1. RuPd in P4/mmm: DFT (PBE) volume 14 Å3/atom
2. Hg2SeTe in P3m1: MACE-MPA-0 (machine-learned potential) volume 34 Å3/atom
3. tetragonal sodium niobium oxide in P4/mbm: MACE-MPA-0 (machine-learned potential) volume 12 Å3/atom; vs experiment: NaNbO3 (Pbcm): volume = 11.92 Å³/atom (diffraction)
4. tantalum lead selenide TaPbSe2 in P-6m2: PET-OMAD-S (machine-learned potential) volume 24 Å3/atom; vs experiment: volume = 23.96 Å³/atom (diffraction)
5. SrRu2As2 in I4/mmm: DFT (PBEsol) volume 19 Å3/atom
6. muriate of potash (KCl) in Pm-3m: DFT-LDA volume 24 Å3/atom; vs experiment: KCl (Fm-3m): volume = 31.15 Å³/atom (diffraction)
7. Ag3Au2CuSn6 intermetallic in R-3: DFT (PBEsol) volume 22 Å3/atom
8. HgCdTe2 in P-4m2: Stillinger-Weber (force field) volume 34 Å3/atom
9. mercury zinc telluride HgZnTe2 in P-4m2: PET-OMat-S (machine-learned potential) volume 33 Å3/atom
10. scandium indium nitride Sc4InN5 in I4/mmm: r2SCAN+D3(BJ)-ATM volume 12 Å3/atom
11. AuH4CoO4 in P-1: rVV10 volume 10 Å3/atom
12. alpha-cristobalite germanium oxide in P41212: SevenNet-l3i5+D3(BJ) (machine-learned potential) volume 15 Å3/atom; vs experiment: GeO2 (P42/mnm): volume = 9.23 Å³/atom (diffraction)